Simulation summary

Within r²SCAN+rVV10, TaVO3(OH) (No. 4) is found to have a volume of 9.9 Å³ per atom.

wurtzite InSb (P63mc) was studied in HSEsol, where its volume equals 33.9 Å³ per atom. In the lab, InSb (F-43m) shows a volume of 33.98 Å³/atom (diffraction).

Within DFT-PBE, Na3WO4Cl (No. 129) is found to have a volume of 17.4 Å³ per atom. In the lab, it shows a volume of 16.83 Å³/atom (293 K, diffraction).

Within DFT-r2SCAN, TaB4 (C2/m) is found to have a volume of 8.2 Å³ per atom.

PrAcN2 (No. 186) was studied in DFT-r2SCAN, where its volume equals 23.2 Å³ per atom.

KPt2Se3 (No. 166) was studied in DFT-PBE, where its volume equals 26.9 Å³ per atom.

Rb2BeSiS4 (C2) was studied in DFT-PBE, where its volume equals 27.5 Å³ per atom.

Within DFT-r2SCAN, Ta4WPt2Ge (No. 140) is found to have a volume of 16.6 Å³ per atom.

U2TaC3 (No. 166) was studied in BEEF-vdW, where its volume equals 13.5 Å³ per atom.

Within r²SCAN+rVV10, Ta3Co2B3Te (No. 12) is found to have a volume of 13.2 Å³ per atom.

Within r²SCAN+U, Cs3Co2O5 (No. 1) is found to have a volume of 19.9 Å³ per atom.

TmHg3 (No. 194) was studied in DFT-r2SCAN, where its volume equals 22.7 Å³ per atom.

Within DFT-r2SCAN, RbAgCuF6 (No. 15) is found to have a volume of 15.3 Å³ per atom.

YCo3Ni2 (No. 191) was studied in DFT-PBEsol, where its volume equals 13.1 Å³ per atom.

WFeP (Pnma) was studied in DFT-r2SCAN, where its volume equals 11.9 Å³ per atom.

Within DFT-r2SCAN, Sm2Mg3Cd (R-3m) is found to have a volume of 25.6 Å³ per atom.